ordered Sc0.25Ga0.25In0.25Al0.25N [P1] (2 + 2 superlattice) was studied in HSE06+BSE, where its reflectivity at 589 nm equals 18.62 % and its refractive index n (λ = 589 nm) equals 2.518.
Within GFN1-xTB (tight binding), NbSeS [P3m1] (4 + 4 superlattice) is found to have a computed band gap Eg of 0.00 eV.
AlMgGa2Zn4 [C2/m] (1 + 1 superlattice) was studied in MACE-MPA-0 (machine-learned potential), where its E_form equals 0.00 eV per atom.
MnRb2Br2Cl2 [I4/mmm] (1 + 1 superlattice) was studied in PET-OMat-S (machine-learned potential) (remark: not the ground state), where its cell volume per atom equals 32.4 Å3/atom.
Pt10SnPb [Pmmm] (1 + 1 superlattice) was studied in DFT-r2SCAN, where its computed band gap Eg equals 0.00 eV.
NiCu [P-6m2] (1 + 1 superlattice) was studied in SOGGA, where its density of states within about 0.4 eV of the Fermi energy equals 1.204 states/eV per atom.
Within r²SCAN+rVV10, CdTi2 [I4/mmm] is found to have a density of states within about 0.4 eV of the Fermi energy of 0.683 states/eV per atom.
Within r²SCAN+SOC, PtIrCaSi2 [P4/nmm] (remark: doubtful: it includes the strain energy of another functional's geometry) is found to have an E_form of -1.02 eV per atom.
Within rSCAN, ordered Mg0.25Hg0.25Cd0.5Se [P222_1] (2 + 2 superlattice) is found to have a harmonic average of the effective mass of holes over crystal directions of 0.270 m_0.
PtAg3 [Pm-3m] was studied in DFT-r2SCAN, where its E_form equals -0.02 eV per atom.
Within DFT-PBEsol, WMnO4 [Cmcm] (remark: not the ground state) is found to have a cell volume per atom of 13.9 Å3/atom. Experimentally, WMnO4 (P2/c) has a volume of 11.50 Å³/atom (diffraction).
An isolated sheet of GaTeSiAs (two layers, parallel, Te over Si) was studied in r²SCAN+D3(BJ) (remark: doubtful), where its ionisation energy equals 5.54 eV.
cadmium cyanamide (CdCN2) [R-3m] was studied in DFT-r2SCAN, where its E_form equals -0.05 eV per atom.
Within DFT-r2SCAN, Pd4AlHfCd2 [P4/nmm] (2 + 2 superlattice) is found to have a density of states within about 0.4 eV of the Fermi energy of 0.436 states/eV per atom.
Within BLYP, Zr3Cd [I4/mmm] (remark: doubtful: it includes the strain energy of another functional's geometry) is found to have an E_form of -0.04 eV per atom.
Within DFT-HSE06, CuSrP [P-6m2] is found to have a cell volume per atom of 21.0 Å3/atom.
zircon (ZrSiO4) was studied in DFT-HSE06, where its harmonic average of the effective mass of holes over crystal directions equals 2.317 m_0.
Within DFT-PBEsol, ZnAuLa2Si2 [P-6m2] is found to have a density of states within about 0.4 eV of the Fermi energy of 0.693 states/eV per atom.
Within DFT (LDA), LaPt4 [I4/mmm] is found to have a reflectivity at 589 nm of 55.98 %, a refractive index n (λ = 589 nm) of 3.595, an optical extinction coefficient at a wavelength of 589 nm of 3.399, a refractive index n (λ = 193 nm) of 1.335 and an optical extinction coefficient at a wavelength of 193 nm of 1.972.
Within DFT-HSE06, Fe3CuBi2Sb2Te4 [P1] (2 + 2 superlattice) (remark: not the ground state; doubtful: it includes the strain energy of another functional's geometry) is found to have an E_form of 0.01 eV per atom.
Ca6SeTeS4 [C2] was studied in DFT-HSE06, where its average nearest-neighbor distance around Ca (CN = 6) equals 2.935 Å.
ordered YAgSi0.5Ge0.5 [P-6m2] (1 + 1 superlattice) was studied in r²SCAN-L (remark: doubtful: it includes the strain energy of another functional's geometry), where its E_form equals -0.54 eV per atom.
FeNb2 [I4/mmm] was studied in SevenNet-0 (machine-learned potential) (remark: doubtful: it relaxed to a cell whose proportions differ from the given one's by over 8%), where its E_form equals -0.04 eV per atom.
Within DFT-r2SCAN, Al2IrCo [P4/mmm] (3 + 3 superlattice) is found to have a magnetic moment of 0.09 μ_B/atom.
Within PBEsol+DMFT, Ti2ON [P-62m] (2 + 2 superlattice) is found to have a largest paramagnetic-state d-shell local moment at long times of 0.121 μ_B, a largest instantaneous d-shell moment m_inst of 1.489 μ_B and a ratio of the quasiparticle effective mass to the band mass of 1.190.
Within DFT-r2SCAN, A15 trimolybdenum silicide is found to have a mass density of 8.973 g/cm^3, an average nearest-neighbor distance ⟨dNN⟩ of 2.517 Å, a cell parameter a of 4.890 Å and an average nearest-neighbor distance around Mo (CN = 14) of 2.841 Å. In the lab, it shows a density of 8.9 g/cm³ (A15) and a = 4.89 Å (cubic).
Within PET-OMat-S (machine-learned potential), ordered KIn0.5Ga0.5S2 [P1] (2 + 2 superlattice) is found to have an E_form of -0.95 eV per atom.
Hf2O [P-3m1] was studied in BEEF-vdW, where its cell volume per atom equals 15.6 Å3/atom.
VZnAlGa [I-4m2] (1 + 1 superlattice) was studied in DFT-HSE06 (remark: doubtful: it includes the strain energy of another functional's geometry), where its E_form equals -0.18 eV per atom.
Within LDA+SOC, Zr4CN2 [I-4m2] (remark: doubtful: it includes the strain energy of another functional's geometry) is found to have an E_form of -1.52 eV per atom.
Within DFT (LDA), HgCaGe [P6_3/mmc] (remark: doubtful: it includes the strain energy of another functional's geometry) is found to have an E_form of -0.67 eV per atom.
ordered NdIn0.5Al0.5 [P4/mmm] was studied in PET-OMat-S (machine-learned potential), where its cell volume per atom equals 27.5 Å3/atom.